Crystal & Symmetry & System & Functional & Remark & Result & experiment \\
\hline
monoclinic ClMoO$_4$Tb & C2/m & - & hybrid DFT (HSE06) & - & ρ 4.82 g/cm^3; decomposition energy ΔE$_{d}$ (compound minus competing phases) -21 meV atom⁻¹ & - \\
Ca$_{4}$Ti$_{4}$O$_{11}$ & P1 & - & r²SCAN+U & - & shear elastic modulus 82 GPa; E-modulus 209 GPa & - \\
NaBa$_{4}$Cd$_{3}$ & Pmmm & (1 1 2) face & DFT (r2SCAN) & - & work function Φ 2.5 eV & - \\
V$_{2}$Mn$_{3}$Ga & P-3m1 & - & r²SCAN, from the optical spectrum & - & intraband plasma frequency 3.78 eV & - \\
Na2Ni3O5 & P-1 & start: HSE06 & spin-polarised G0W0 from HSE06 & - & HSE06+G0W0 offset of the lowest empty d level above the conduction band minimum 0.00 eV & - \\
PrAsO$_{4}$ (praseodymium(III) arsenate) & I4$_{1}$/a & - & DFT (r2SCAN) & - & ρ 5.97 g/cm^3; decomposition energy ΔE$_{d}$ (compound minus competing phases) -231 meV atom⁻¹ & - \\
Sc$_{2}$Ti$_{2}$N$_{3}$ & C2/m & - & r²SCAN, for the best-conducting or the mean polarisation & above a zero of ε1 at 1.63 eV that is too damped to count & E$_{pl}$ of the lowest plasmon mode (best-conducting or average polarization) 13.57 eV & - \\
Bi2Sb2Te3Se3 & R3m & (11-20) surface & r²SCAN+rVV10 & - & surface energy 0.5 J/m² & - \\
CaAl$_{2}$P$_{2}$ & P6$_{3}$/mmc & (21-30) face & DFT (r2SCAN) & - & surface energy 1.0 J/m² & - \\
ScInS$_{3}$ & R3m & - & r²SCAN+rVV10 & - & magnetic moment per atom 0.0 μB per atom & - \\
Zr$_{2}$InC MAX phase & - & - & DFT (r2SCAN) & - & λ$_{ep}$⟨(ħω)²⟩ with the r²SCAN functional 183 meV²; logarithmic moment ω$_{log}$ of the Eliashberg spectral function at the r2SCAN level 21.4 meV & - \\
Cu6Zn2Ge & P-1 & - & DFT-PBEsol & - & average volume per atom 12 Å^3/atom & - \\
Na$_{2}$BeSnS$_{4}$ & I-4 & - & hybrid DFT (HSE06) & - & theoretical bandgap energy 3.5 eV & - \\
Sc$_{2}$InO & P6$_{3}$/mmc & temperature: 300, grain: 20, mass of: In, mass: 60.0 & Boltzmann equation in r²SCAN, with In's mass set to 60 & without scattering by electrons; metallic, and in good metals electrons carry most of the heat; the lattice part leaves out scattering by electrons, so may be too high & κ$_{l}$,b (300 K, BTE, r2SCAN, mass substitution on one element) 13.63 W/(m·K); c-axis lattice thermal conductivity at room temperature from the Boltzmann transport equation in r2SCAN with the atomic mass of one element altered 8.49 W/(m·K); average lattice thermal conductivity at room temperature for a grain size of 20 nm (BTE, r2SCAN, atomic mass of one element modified) 5.22 W/(m·K) & - \\
AgZn$_{3}$ & P-6m2 & - & G0W0 from r²SCAN & - & inelastic lifetime τ of 2 eV electrons in the G0W0 approximation 24.4 fs; G0W0 electron inelastic scattering length at 2 eV 30.5 nm; G0W0 electron inelastic scattering length at 5 eV 6.0 nm; G0W0 hole lifetime at 2 eV 13.8 fs; inelastic mean free path (IMFP) of 2 eV holes from G₀W₀ 17.1 nm & - \\
BaFeTeO$_{6}$ & C2 & - & DFT (r2SCAN) & - & formation enthalpy -1.8 eV/atom & - \\
ZrAuGa & P-6m2 & - & DFT (r2SCAN) & - & width of the photon-energy range with indefinite permittivity 0.00 eV; C*$_{ab}$ 6; lightness L* 79; colour coordinate a* -5; b* component in CIE L*a*b* color space 4; minimum ħω_p over polarizations 1.96 eV & - \\
Na$_{2}$CrO$_{4}$ (disodium chromate) & Cmcm & (1 1 0) face, no spin & DFT (r2SCAN) & - & surface energy 0.4 J/m² & - \\
Co$_{2}$AlO$_{4}$ & Imma & - & DFT (r2SCAN) & - & shear elastic modulus 94 GPa; E-modulus 246 GPa & - \\
α-BFO & - & - & r²SCAN+U+rVV10 & - & compression modulus 124 GPa & bulk modulus 100 GPa (powder, synchrotron XRD in a diamond anvil cell at room temperature) \\
Pt$_{3}$Te$_{2}$ & R32 & - & r²SCAN+rVV10 & - & compression modulus 126 GPa & - \\
BaSr$_{2}$O$_{3}$ & P-3m1 & - & DFT (r2SCAN) & - & lattice thermal conductivity along the most conductive direction at room temperature (BTE, r2SCAN) 4.24 W/(m·K) & - \\
Hf$_{4}$GaSi & P4/mcc & (1 0 0) face & DFT (r2SCAN) & - & work function Φ 4.1 eV & - \\
Ti$_{2}$P & Pnma & - & DFT (r2SCAN) & - & formation enthalpy -1.2 eV/atom & - \\